Calculated properties

## SnSb2Se2Te2 [R3m], lithium replacing tin (Li(Sn)), 1 out of 4
rVV10 results
substitutional energy: -0.7 eV

## Hf-Ta compound HfTa3 [Cmmm]
PET-OMAD-S (machine-learned potential) results
cell volume per atom: 18 Å3/atom

## Al5InP4As2 [Cm]
PBE results
enthalpy of formation: -0.5 eV atom⁻¹

## magnesium cadmium zinc oxide MgCdZn2O4 [Amm2], (010) surface, 7.9 Å thick film
PBEsol results
electron affinity (EA): 5.5 eV

## In3Ga2As3Sb2 [R3m]
PBEsol results
remark: without LO-TO splitting
highest optical phonon frequency at Γ: 243 1/cm

## VTaTe4 [P2/m], sheet, 1 layer
HSEsol results
net spin moment: 0.3 Bohr magnetons per atom

## yttrium scandium tantalum oxide YScTa2O8 [P2]
LDA results
density: 7.443 g/cm3
mean distance to the closest neighbouring atom: 1.953 Å
a-axis length: 4.964 Å
b: 5.482 Å
c lattice constant: 5.129 Å
angle between the a and c axes of the conventional cell: 94.49 deg

## manganese rhodium phosphide MnRhP4 [P2/m], neutral oxygen interstitial (O(i)), supercell size: 24 atoms, reference: pure elements
r²SCAN results
remark: doubtful: it includes the strain energy of another functional's geometry
energy of formation: 1.7 eV

## NbMoGe2Si2 [P1]
SevenNet-l3i5 (machine-learned potential) results
cell volume per atom: 15 Å3/atom

## Li-Bi compound LiBi [P4/mmm], germanium replacing bismuth (Ge(Bi)), 1 out of 16
PET-OMat-S (machine-learned potential) results
substitutional energy: 0.4 eV

## zirconium titanium sulfide ZrTiS4 [P2_1/m], (010) surface, 7.3 Å thick film
PET-OMAD-S (machine-learned potential) results
surface energy γ: 0.8 J/m2

## Ta2SiGe [Pmm2], neutral germanium monovacancy (V(Ge)), supercell size: 32 atoms, reference: pure elements
r²SCAN results
energy of formation: 2.1 eV

## Ti-W-Ni compound TiWNi4 [C2/m], (100) surface, 15.4 Å thick film
PBEsol results
mean distance to the closest neighbouring atom: 2.508 Å
film thickness (nucleus to nucleus): 14.09 Å
minimum distance between any two atoms: 2.493 Å

## K5Cl3Br2 [R-3m], Sr substituting for K (site 3 of 3), 20% Sr
HSEsol results
remark: doubtful: the moment doesn't fit the electron count, so bands are partly filled on this k-mesh
calculated widest band gap in the vicinity of the Fermi level: 3.901 eV
calculated E_gap (HOMO-LUMO): 0.000 eV
total spin magnetic moment of the cell: 0.753 μ_B
largest atomic spin magnetic moment: 0.149 μ_B

## cesium lithium molybdenum oxide CsLiMoO4 [F-43m], magnesium replacing lithium (Mg(Li)), 1 out of 4
PBEsol results
remark: doubtful: the moment doesn't fit the electron count, so bands are partly filled on this k-mesh
calculated widest band gap in the vicinity of the Fermi level: 4.332 eV
calculated E_gap (HOMO-LUMO): 0.000 eV
experiment: undoped CsLiMoO4 (F-43m): optical gap 4.2 eV (single crystal, optical absorption edge)

## W3MoSe5STe2 [Pm]
PW91 results
remark: doubtful: it includes the strain energy of another functional's geometry
mixing energy relative to W3MoS6Te2 and W3MoSe6Te2 in the Pm structure: 6.246 meV per atom